DFT results

When ordered Sc0.5In0.5YN2 (space group C2/m) is calculated with vdW-DF-cx, the theoretical smallest direct gap is 1.386 eV.
We ran HSE06+D3 on Cl2 Ga1 I1 (space group P-1) (1 GPa) and found that its theoretical smallest direct gap is 4.400 eV.
When ordered In0.25Al0.75As (space group P3m1) is calculated with HSE06, the theoretical smallest direct gap is 1.804 eV.
We ran LDA on Al3BP4 (space group R3m) (on the lattice of Al3BAs4) and found that its theoretical smallest direct gap is 0.851 eV.
We ran HSE06 on Li1 O2 Sc1 (space group I41/amd) and found that its theoretical smallest direct gap is 5.752 eV.
We ran rVV10 on Br4 Nb1 O1 Tl1 (space group C2) (4 GPa) and found that its theoretical smallest direct gap is 1.097 eV.
We ran DD-r2SCANH on Al1 B1 N2 (space group P-4m2) (biaxially strained by -1% in the (001) plane) and found that its theoretical smallest direct gap is 5.336 eV.
When Cl4 K1 Rb1 Ru1 Se2 (space group I-4m2) is calculated with r2SCAN+D3(BJ), the theoretical smallest direct gap is 0.519 eV.
We ran GW (G₀W₀@r2SCAN) on ordered In0.5Al0.25Ga0.25As0.5Sb0.5 (space group Pm) (biaxially strained by -1.5% in the (001) plane) and found that its theoretical smallest direct gap is 0.555 eV.
We ran HSE06 on Cu2 S4 Sn1 Zn1 (space group I-4) (uniaxial ε_[001] = +3%, ε⊥ = 0) and found that its theoretical smallest direct gap is 1.384 eV, its energy relative to the unstrained cell is 5.396 meV/atom and its uniaxial stress, positive in tension is 2.817 GPa.
We ran HSE06 on Au5 F8 La1 (space group I-4m2) and found that its theoretical smallest direct gap is 2.157 eV.
We ran CAM-B3LYP on ordered Mg0.6Zn0.4S0.6Se0.4 (space group R3m) (1 GPa) and found that its theoretical smallest direct gap is 5.863 eV.
We ran HSE06 on perovskite BiInO3 (space group Pna21) and found that its theoretical smallest direct gap is 4.365 eV.
We ran HSE06+D3 on Cl6 Hf1 Li2 (space group R-3) (-3% strain applied along the [11-20] axis) and found that its theoretical smallest direct gap is 5.695 eV, its energy relative to the unstrained cell is 3.017 meV/atom and its uniaxial stress, positive in tension is -1.371 GPa.
When CsNaSeF6 (space group P312) (+2% biaxial strain in the (0001) plane) is calculated with DD-r2SCANH, the theoretical smallest direct gap is 8.624 eV.
When Mg1 O3 Zn2 (space group I4/mmm) is calculated with DD-RSH-CAM, the theoretical smallest direct gap is 5.540 eV. In experiments on Mg1 O3 Zn2 (alloy, P63mc), the band gap is 3.99 eV (film, optical transmission).